Simulation summary

Calculations on the MgTaNbO₆ (100) surface (space group P4₂nm) (4.8 Å thick film) with DFT (PBE) yield an ionization potential of 8.0 eV.

With DFT (PBEsol), we obtain for a (110)-oriented surface of HfTiO₄ (hafnium titanate) (space group Pmc2₁) (3.6 Å thick film) an electron affinity of 3.7 eV.

Calculations on As replacing S (AsS) (site 2 of 2) in Cd₃SSeTe (space group P3m1) (substitution level 1/6) with r2SCAN meta-GGA yield a lattice constant a of 4.362 Å, a lattice constant c of 21.67 Å, a mean distance from the doped site to its 4 nearest neighbours of 2.589 Å and a change in volume per atom of 0.116 %.

With DFT (PBE), we obtain for Cl replacing S (ClS) (next to 3 W) in NbWS₄ (space group P-6m2) (substitution level 1/16) (remark: doubtful: it includes the strain energy of another functional's geometry) a substitution energy of 1.0 eV.

With r2SCAN meta-GGA, we obtain for the anti-CdCl2-type dicesium oxide (11-20) surface (6.2 Å thick film) a mean distance to the nearest neighbour of 2.658 Å, a distance between the film's outermost nuclei of 4.407 Å and a shortest distance between two atoms of 2.578 Å.

Calculations on HfVPt₅NiSi₈ (space group Pm) with DFT-LDA yield a density of states within about 0.4 eV of the Fermi level of 0.440 states/eV per atom.

With DFT (PBE), we obtain for half-Heusler MgAuSn (space group F-43m) a volume of 23 Å³ per atom. In experiments on MgAuSn (F-43m), the volume is 21.95 Å³/atom (diffraction).

Calculations on CaGeN₂ (space group I-42d) with DFT-LDA yield a volume of 13 Å³ per atom.

Calculations on a sheet of Sb₂Se₃ (diantimony triselenide) (space group Pnma) (N = 2 layers) with PBE+rVV10L yield a calculated smallest direct gap of 0.850 eV. Measurements on bulk Sb2Se3 (Pnma) find a smallest direct gap of 1.22 eV.

With PBEsol0, we obtain for CdInAlO₄ (space group R3m) a calculated widest gap near the Fermi level of 3.191 eV and a calculated gap between filled and empty levels of 3.191 eV.

Calculations on a sheet of Sb2Te3 (space group R-3m) (1 layer) with PW91 yield an electron affinity of 3.3 eV.

Calculations on Zn replacing Ga (ZnGa) in Al₃GaAs₄ (space group P-43m) (substitution level 1/4) with PBE+D3(BJ) yield a calculated widest gap near the Fermi level of 1.310 eV and a calculated gap between filled and empty levels of 0.000 eV. Experimentally, undoped Ga0.25Al0.75As (alloy, F-43m) has a band gap of 2.0 eV (300 K, indirect, Schottky barrier photoresponse).

With PW91, we obtain for In substituting for Sn (site 3 of 3) in AuCu5Sn6 (space group P-3m1) (16.7% In) a density of states within about 0.4 eV of the Fermi level of 0.361 states/eV per atom.

With DFT (PBEsol), we obtain for a (110)-oriented surface of MgCrO₄ (magnesium chromate(VI)) (space group I4₁/amd) (9.4 Å thick film) (remark: doubtful) a surface energy of 0.6 J/m².

With WC, we obtain for the MnNiTe₂ (10-10) surface (space group P-3m1) (7.0 Å thick film) a calculated band gap of 0.0 eV.

Calculations on chalcopyrite AgGaS2 (space group I-42d) with DFT (PBEsol) yield a volume of 21 Å³ per atom. As measured, it has a volume of 21.30 Å³/atom (diffraction).

Calculations on the MgCdTe₂ (11-20) surface (space group P3m1) (4.6 Å thick film) with HSE06@PBE yield a calculated band gap of 3.3 eV.

Calculations on a neutral Cu interstitial in SrCuSb (space group P63/mmc) (24-atom cell) with DFT (PBEsol) (remark: doubtful) yield a density of states within about 0.4 eV of the Fermi level of 0.219 states/eV per atom.

Calculations on Sc₆InGaAl₄N₁₂ (space group P-1) with DFT (PBEsol) yield a mean electron mass of 0.42 electron masses.

With DFT (PBE), we obtain for the (11-20) surface of AlBAsSb (space group R3m) (5.8 Å film) a work function of 4.9 eV.

With DFT (PBEsol), we obtain for a (110)-oriented surface of galena (lead monosulfide) (8.5 Å thick film) an ionization potential of 4.7 eV. As measured, PbS (Fm-3m) has an ionisation energy of 5 eV (photoemission threshold).

Calculations on a sheet of MoReSe₄ (space group Pmma) (N = 2 layers) with DFT (PBE) yield a density of states within about 0.2 eV of the Fermi level of 0.407 states/eV per atom.

With HSE06 hybrid DFT, we obtain for the (001) surface of alpha-cristobalite-like CO2 (space group P41212) (12.7 Å film) an ionization potential of 10.6 eV.

With r2SCAN+rVV10, we obtain for AlInGa₄Se₃S₃ (space group Cm) (remark: doubtful: it includes the strain energy of another functional's geometry) an energy of formation of -0.8 eV per atom.